Computed values

Calculations on Zr3Ti3C4 (space group C2) (on the lattice of Zr3Mo3C4) with r2SCAN+D3(BJ)-ATM yield a density of states within about 0.2 eV of the Fermi level of 0.572 states/eV per atom.

Calculations on Ba2ZrS2Te2 (space group I4/mmm) with PET-OMat-S (machine-learned potential) yield a volume of 32.2 Å³ per atom.

With HSE06, we obtain for NaAgAl2S4 (space group I-4) (remark: without LO-TO splitting) a highest zone-center phonon of 445 cm⁻¹.

Calculations on Ta2WMo (space group F-43m) with LDA yield a volume of 16.0 Å³ per atom.

With PET-OMAD-S (machine-learned potential), we obtain for SrAgCuGe2 (space group I-4m2) a formation energy of -0.36 eV per atom.

Calculations on GaAl3N4 (space group Amm2) (-1% biaxial strain in the (001) plane) with r2SCAN (remark: without LO-TO splitting) yield a highest zone-center phonon of 749 cm⁻¹.

Calculations on TaNbO2Br4I2 (space group Cm) (-0.8% uniaxial strain along [001]) with HSE06+D3(BJ) yield a calculated smallest direct gap of 1.831 eV.

With MACE-MPA-0 (machine-learned potential), we obtain for L10 NiFe (+3.6% shear strain between [001] and [100]) an energy relative to the unstrained cell of 5.298 meV/atom and a shear stress of 4.144 GPa.

Calculations on NaLaSSe (space group R3m) with r2SCAN yield a formation energy of -2.09 eV per atom.

Calculations on Sr2BiSbO6 (space group C2/m) with r2SCAN+D4 yield a formation energy of -2.27 eV per atom.

Calculations on Ca2MgAsSb (space group Cmc2_1) (at 6 GPa) with PBEsol yield a calculated smallest direct gap of 0.642 eV.

With r2SCAN, we obtain for K2Pd3Se4 (space group Fmmm) an electron effective mass of 0.60 electron masses.

Calculations on Ca4Ga6O13 (space group I-43m) with CAM-B3LYP yield a calculated band gap of 7.90 eV.

With PET-OMat-S (machine-learned potential), we obtain for Ba3Sb2O8 (space group R-3m) (+1.2% biaxial strain in the (0001) plane) a lowest optical phonon at the zone centre (negative if imaginary) of -73.43 cm⁻¹.

With GW (G0W0 from HSE06), we obtain for CuBS2 (space group I-42d) (+2% biaxial strain in the (110) plane) a calculated band gap of 2.89 eV. Measurements on CuBS2 (I-42d) find an optical gap of 3.61 eV (at an unstated temperature, by diffuse reflectance, on a powder).

Calculations on BaCN2 (space group R-3m) with N12-SX yield a calculated band gap of 3.97 eV.

With HSE06, we obtain for BaSr3O4 (space group Pm-3m) (-2% biaxial strain in the (001) plane) (remark: without LO-TO splitting) a highest zone-center phonon of 326 cm⁻¹.

Calculations on TiMoAgAl (space group Pmmm) with HSE06 (remark: doubtful: it includes the strain energy of another functional's geometry) yield a formation energy of -0.13 eV per atom.

With AM05, we obtain for Cs2SiH6 (space group Fm-3m) (remark: without LO-TO splitting) a highest zone-center phonon of 1737 cm⁻¹.

With optPBE-vdW, we obtain for CuGeTe (space group Pmn2_1) a formation energy of 0.07 eV per atom.

With PBEsol, we obtain for CsAgCaTe2 (space group I-4m2) (remark: doubtful: two programs disagree under PBEsol) a Poisson's ratio (Hill average) of 0.272, a transverse speed of sound in a polycrystal of 1.430 km/s and an elastic Debye temperature of 144.4 K.

With HSE06, we obtain for strontium peroxide (space group Cmcm) a calculated band gap of 4.45 eV.

Calculations on HfSiO4 (space group P63mc) with MACE-MPA-0 (machine-learned potential) (remark: without LO-TO splitting) yield a highest zone-center phonon of 1016 cm⁻¹. Measurements on HfSiO4 (I41/amd) find a highest zone-centre phonon of 1022 cm⁻¹ (powder, Raman spectroscopy).

With BEEF-vdW, we obtain for FeCoSn4 (space group I422) (remark: doubtful) a volume of 19.4 Å³ per atom.

Calculations on ScB3As4 (space group P-4m2) with LDA yield a volume of 15.8 Å³ per atom.

Calculations on hexagonal yttrium oxide (space group P-3m1) (+5.4% shear strain between [0001] and [11-20]) with MACE-MPA-0+D3(BJ) (machine-learned potential) yield an energy relative to the unstrained cell of 10.91 meV/atom and a shear stress of 4.758 GPa.

Calculations on Sr2CuGe (space group R3m) with PBEsol yield a phonon-limited resistivity at 300 K of 68.9 μΩ cm.

Calculations on CdTlGaSe2Te2 (space group C2) (on the lattice of CdInGaSe2Te2) with r2SCAN yield a lowest optical phonon at the zone centre (negative if imaginary) of 42.38 cm⁻¹.

Calculations on LiBa2TiO6 (space group Fm-3m) with SOGGA (remark: doubtful; without LO-TO splitting) yield a highest zone-center phonon of 630 cm⁻¹.

Calculations on Zr4C2SSe (space group P-6m2) with PBEsol (remark: without LO-TO splitting) yield a highest zone-center phonon of 576 cm⁻¹.

With PBEsol, we obtain for Ta6NiPt3 (space group Amm2) (+0.75% biaxial strain in the (100) plane) a longest distance from Pt to its first shell of neighbours of 3.291 Å and a strain normal to the (100) plane of -0.637 %.

Calculations on K2AgPO4 (space group I-42m) with PET-MAD-S 1.6 (machine-learned potential) (remark: doubtful: the cell is unstable against strain in DFT) yield an elastic constant C11 of 67.36 GPa, an elastic constant C12 of 48.48 GPa, an elastic constant C13 of 41.18 GPa, an elastic constant C33 of 110.2 GPa and an elastic constant C44 of -16.76 GPa.